Simulation summary

According to DFT (PBE), a (110)-oriented surface of tetragonal TiNbRu2 (space group P4/mmm) (8.6 Å film) has an E_vac − E_F of 4.07 eV. At the SCC-DFTB (tight binding) level, a (0001)-oriented surface of 4H-Ag (space group P6_3/mmc) (7.3 Å film) shows a calculated E_gap of 0.00 eV. In the lab, bulk Ag (Fm-3m) shows a band gap of 0 eV (a metal, no gap). At the hybrid DFT (HSE06) level, the (010) surface of BiSc2N3 (space group Immm) (4.8 Å film) shows a calculated E_g (direct) of 2.932 eV. At the PET-OMat-S (machine-learned potential) level, neutral V_Ge (site 3 of 3) in tetragonal SiGe5 (space group I-4m2) (30-atom cell, Ge-rich) shows a defect formation energy of 2.89 eV. At the mBJ level, N_O in tetragonal LaVO4 (space group I4_1/amd) (12.5% N) (remark: doubtful) shows a calculated width of the largest electronic gap close to E_F of 2.615 eV. In the lab, undoped LaVO4 (monoclinic monazite, P21/c) shows a band gap of 3.5 eV (powder). At the DFT (r2SCAN) level, neutral V_Sn in monoclinic ordered Sn0.5Ge0.25Si0.25O2 (space group P2/m) (48-atom cell, from the pure elements) (remark: doubtful: it includes the strain energy of another functional's geometry) shows a defect formation energy of 11.92 eV. At the DFT (PBE) level, a (110)-oriented film of BP (about 11 Å thick, with Sb for the outermost P) shows an E_vac − E_F of 4.00 eV. According to r2SCAN+D3(BJ), a nanosheet of monoclinic ordered Hf0.75Ti0.25S2 (space group P2/m) (2 layers) has an energy of cleavage of 0.37 J m⁻². At the DFT (PBEsol) level, a neutral N vacancy (site 3 of 4) in In6GaAlN8 (space group P3m1) (32-atom cell) shows an average displacement of first-nearest-neighbor atoms away from the defect site of -0.019 Å and a maximum change in position of a host atom of 0.220 Å. According to DFT (LDA), Zn_Hg (site 2 of 3) in monoclinic CdHg2Te3 (space group P2) (1 in 8) has an a-axis length of 6.409 Å, a lattice parameter b of 6.412 Å, a unit-cell edge length c of 10.12 Å, an average distance from the dopant site to its 4 nearest neighbors of 2.632 Å and a relative change in volume per atom of -1.779 %. At the DFT (r2SCAN) level, Pd_Pt in tetragonal K2PtCl4 (space group P4/mmm) (1 in 4) shows an a-axis length of 7.045 Å, a unit-cell edge length c of 4.115 Å, an average distance from the dopant site to its 4 nearest neighbors of 2.320 Å and a relative change in volume per atom of 0.045 %. According to PBE+rVV10L, orthorhombic Ag2CuSn (space group Pmn2_1) has a calculated E_gap of 0.00 eV. At the DFT (PBEsol) level, S substituting for N in NbZrN2 (space group P-6m2) (1 in 18) shows an a-axis length of 3.065 Å, a unit-cell edge length c of 5.572 Å, an average distance from the dopant site to its 6 nearest neighbors of 2.378 Å and a relative change in volume per atom of 2.604 %. According to PET-OMAD-S (machine-learned potential), the (100) surface of SnGe (space group Pmma) (8.6 Å film, hydrogen-capped) has an E_surf with the bulk solid and H2 molecules as reference states of 0.349 J m⁻². According to DFT (LDA), a (110)-oriented surface of tetragonal SnS2 (space group I-42d) (5.7 Å film) has an electron affinity of 4.32 eV. In experiments on SnS2 (P-3m1), the electron affinity is 4.24 eV. At the DFT (PBE) level, a (010)-oriented surface of monoclinic ordered Ga0.5Al0.5Sb (space group Cm) (5.6 Å film) shows a surface formation energy of 0.16 J m⁻².